{"formula": "Cs2Pt", "sg": "P63/mmc", "xc": "DFT-r2SCAN", "volume [Å³/atom]": 38}
{"formula": "ordered HfNiGe0.5Si0.5", "sg": "#11", "xc": "DFT-r2SCAN", "volume [Å³/atom]": 15}
{"formula": "AuNa2CsO2", "sg": "#58", "xc": "DFT-r2SCAN", "volume [Å³/atom]": 20}
{"formula": "AgAsS2", "sg": "#166", "xc": "DFT-PBE", "volume [Å³/atom]": 19, "experiment": "AgAsS2 (R-3): volume = 21.44 Å³/atom (diffraction)"}
{"formula": "SrZrN2", "sg": "P4/nmm", "xc": "DFT-PBE", "volume [Å³/atom]": 17}
{"formula": "Ga2CaP2", "sg": "#166", "xc": "DFT-HSE06", "volume [Å³/atom]": 21}
{"formula": "Mn5Na2Cl12", "sg": "#12", "xc": "r2SCAN+U+rVV10", "volume [Å³/atom]": 24}
{"formula": "SbBr5", "sg": "#194", "xc": "optB86b-vdW", "volume [Å³/atom]": 36}
{"formula": "Li2B2O", "sg": "#166", "xc": "DFT-PBE", "volume [Å³/atom]": 8}
{"formula": "PbInNa", "sg": "#129", "xc": "DFT-r2SCAN", "volume [Å³/atom]": 30}
{"formula": "Ta2SrO6", "sg": "#123", "xc": "DFT-r2SCAN", "volume [Å³/atom]": 14, "experiment": "Ta2SrO6 (Pnma): volume = 13.12 Å³/atom (diffraction)"}
{"formula": "Tc2TlNaO8", "sg": "#82", "xc": "DFT-r2SCAN", "volume [Å³/atom]": 16}
{"formula": "V2FeAgO7", "sg": "#2", "xc": "r2SCAN+U", "volume [Å³/atom]": 13, "experiment": "volume = 12.93 Å³/atom (293 K, diffraction)"}
{"formula": "CsGdAlCl7", "sg": "R-3", "xc": "DFT-r2SCAN", "volume [Å³/atom]": 36}
{"formula": "zinc-blende CoSe", "xc": "DFT-r2SCAN", "volume [Å³/atom]": 21, "experiment": "CoSe (P63/mmc): volume = 15.12 Å³/atom (diffraction)"}
{"formula": "Yb2YF7", "sg": "C2/c", "xc": "r2SCANh", "volume [Å³/atom]": 13}
{"formula": "ZrSr2GeO6", "sg": "#87", "xc": "DFT-r2SCAN", "volume [Å³/atom]": 12}
{"formula": "Mn4MgS8", "sg": "#166", "xc": "DFT-r2SCAN", "volume [Å³/atom]": 19}
{"formula": "alpha-GaPO4", "sg": "#152", "xc": "DFT-r2SCAN", "volume [Å³/atom]": 13, "experiment": "volume = 12.74 Å³/atom (293 K, diffraction)"}
{"formula": "LuLiAs", "sg": "#129", "xc": "DFT-PBE", "volume [Å³/atom]": 19}
{"formula": "RbBiS2", "sg": "R-3m", "xc": "HSEsol", "volume [Å³/atom]": 28}
{"formula": "AlPtY", "sg": "#189", "xc": "DFT-r2SCAN", "volume [Å³/atom]": 20}
{"formula": "VBrCl2", "sg": "#15", "xc": "r2SCAN+U", "volume [Å³/atom]": 25}
{"formula": "CdCN2", "sg": "#160", "xc": "r2SCAN+rVV10", "volume [Å³/atom]": 13, "experiment": "CdCN2 (R-3m): volume = 13.10 Å³/atom (diffraction)"}